As measured, FePt3 (phase not stated) has an ordered moment of 3.3 μB (for Fe). GGA-PBEsol gives FePt3 [Cmcm] (remark: not the ground state) a density of states within about 0.4 eV of the Fermi level of 1.079 states/eV per atom and a largest spin moment on one atom of 3.166 μB.
vdW-DF-C09 predicts that tetragonal Mg₄Ta₂Pd₃Ir₃ [P4/mmm, #123] has a density of states within about 0.4 eV of the Fermi level of 0.537 states/eV per atom.
LDA+SOC predicts that orthorhombic MoSn₂ [Fddd, #70] has a density of states within about 0.4 eV of the Fermi level of 0.530 states/eV per atom.
HSE03 predicts that monoclinic Pt₃CoCu₆Al₂ [Cm, #8] has a density of states within about 0.4 eV of the Fermi level of 0.249 states/eV per atom, a spin polarisation near the Fermi level of -1.66 % and a largest spin moment on one atom of 2.091 μB.
GGA-PBEsol gives hexagonal Zr₃VSb₂As₂ [P-6m2, #187] a density of states within about 0.4 eV of the Fermi level of 0.514 states/eV per atom, a spin polarisation near the Fermi level of 25.85 % and a largest spin moment on one atom of 0.986 μB.
r2SCAN+rVV10 predicts that monoclinic Ge₈Bi₂AsP₃ [Pm, #6] has a density of states within about 0.4 eV of the Fermi level of 0.341 states/eV per atom.
vdW-DF-C09 predicts that tetragonal MnRu₄Ge₃ [I4/mmm, #139] has a density of states within about 0.4 eV of the Fermi level of 0.470 states/eV per atom and a largest spin moment on one atom of 3.074 μB.
LDA (VWN) predicts that hexagonal U₂Fe₃Si [P6₃/mmc, #194] has a density of states within about 0.4 eV of the Fermi level of 1.553 states/eV per atom.
MS1 gives orthorhombic Hf₃Zr₂MnGaSb₂ [Amm2, #38] (nonmagnetic calculation) a density of states within about 0.4 eV of the Fermi level of 0.744 states/eV per atom.
r²SCAN predicts that monoclinic NiPtAg₄Cu₁₀ [Pm, #6] (+1.5% [001] uniaxial strain) has a density of states within about 0.4 eV of the Fermi level of 0.372 states/eV per atom, an energy relative to the unstrained cell of 1.545 meV/atom and a uniaxial stress, positive in tension of 2.604 GPa.
In experiments on Fe (Im-3m), the ordered moment is 2.2 μB (for Fe, by neutron scattering). GGA-PBEsol gives bcc Fe (up-up-down magnetic order) a density of states within about 0.4 eV of the Fermi level of 1.281 states/eV per atom, a spin polarisation near the Fermi level of 10.84 %, a largest spin moment on one atom of 2.017 μB and an energy relative to the parallel start of 121.5 meV per Fe atom.
SCAN gives orthorhombic Zr₃Ti₃C₂N₄ [Pmm2, #25] (+2.4% [010] uniaxial strain) a density of states within about 0.4 eV of the Fermi level of 0.340 states/eV per atom.
WC predicts that Ni2GeS4 [Fd-3m] has a density of states within about 0.4 eV of the Fermi level of 0.656 states/eV per atom.
HSE gives orthorhombic CdGeAs₂ [Ama2, #40] a density of states within about 0.4 eV of the Fermi level of 0.103 states/eV per atom.
r2SCAN-L predicts that trigonal MgCdTe₂ [P-3m1, #164] has a density of states within about 0.4 eV of the Fermi level of 0.149 states/eV per atom.
r²SCAN gives orthorhombic FeSeO₄ [Cmcm, #63] (remark: not the ground state) a density of states within about 0.4 eV of the Fermi level of 0.152 states/eV per atom, a spin polarisation near the Fermi level of 76.15 % and a largest spin moment on one atom of 3.643 μB.
GGA-PBEsol predicts that monoclinic Co₂Fe₅Ni₅ [C2/m, #12] has a density of states within about 0.4 eV of the Fermi level of 0.981 states/eV per atom, a spin polarisation near the Fermi level of -43.23 % and a largest spin moment on one atom of 2.660 μB.
r²SCAN predicts that trigonal Ti₇W₆O₃₀ [P3, #143] has a density of states within about 0.4 eV of the Fermi level of 0.268 states/eV per atom.
HSE gives NiPdIn2 [Pmm2] (+1% biaxial strain in the (001) plane) a density of states within about 0.4 eV of the Fermi level of 0.292 states/eV per atom, an energy relative to the unstrained cell of 1.648 meV/atom and a mean in-plane stress, positive in tension of 1.676 GPa.
GGA-PBEsol gives rhombohedral Ti₄Cr₃C₂N₅ [R3m, #160] a density of states within about 0.4 eV of the Fermi level of 0.558 states/eV per atom, a spin polarisation near the Fermi level of 28.85 % and a largest spin moment on one atom of 2.172 μB.
r²SCAN predicts that Rb2PdPtO4 [C2] (C2 order) has a density of states within about 0.4 eV of the Fermi level of 0.598 states/eV per atom and an energy relative to the Amm2 order of 0.586 meV/atom.
DFT-LDA gives orthorhombic Zn₄InPbSi₂As₈ [Amm2, #38] (+1% [010] uniaxial strain) a density of states within about 0.4 eV of the Fermi level of 0.316 states/eV per atom.
optPBE-vdW gives monoclinic In₅GaN₅As [Cm, #8] ((001) in-plane biaxial strain of -1%) a density of states within about 0.4 eV of the Fermi level of 0.075 states/eV per atom.
vdW-DF-cx predicts that hexagonal Sc₃As₂Se [P6₃/mmc, #194] (-1.5% [0001] uniaxial strain) has a density of states within about 0.4 eV of the Fermi level of 0.315 states/eV per atom.